{"formula": "O₆TiY₃", "sg": "#189", "xc": "WC", "volume [A^3/atom]": 16.9}
{"formula": "HfMoSi₂", "sg": "#25", "xc": "DFT-r2SCAN", "density of states within about 0.2 eV of the Fermi energy [states/eV per atom]": 0.422, "average electron speed at the Fermi level [10⁵ m/s]": 5.793}
{"formula": "Sr2TiNbO6", "sg": "P4/mmm", "xc": "PBE+rVV10L", "density of states within about 0.2 eV of the Fermi energy [states/eV per atom]": 0.201}
{"formula": "Mo4S5Se3", "sg": "P3m1", "case": "-2.4% biaxial strain in the (0001) plane", "xc": "GFN1-xTB (tight binding)", "remark": "doubtful: it relaxed to a cell whose proportions differ from the given one's by over 8%", "computed smallest direct gap [eV]": 0.872}
{"formula": "PtNiSi2", "sg": "Pmn21", "case": "+1% uniaxial strain along [010]", "xc": "SevenNet-0 (machine-learned potential)", "total energy per atom referenced to zero strain [meV atom⁻¹]": 0.395, "uniaxial stress (+ tensile, − compressive) [GPa]": 0.921}
{"formula": "Fe₂GaSb", "sg": "#4", "xc": "DFT-PBE", "shortest center-to-vertex distance in the Sb coordination polyhedron [Å]": 2.534, "d_max from Sb to its first coordination shell [Å]": 3.130}
{"formula": "MgCd2Te3", "sg": "P3m1", "case": "+2% biaxial strain in the (0001) plane, other dimensions held", "xc": "DFT-PBEsol", "lowest Γ-point phonon frequency excluding acoustic modes (imaginary reported as negative) [cm^-1]": 25.57}
{"formula": "silver aluminate (AgAlO₂)", "sg": "#166", "xc": "SevenNet-l3i5 (machine-learned potential)", "volume [A^3/atom]": 10.8, "measured": "AgAlO2 (P63/mmc): volume = 11.09 Å³/atom (diffraction)"}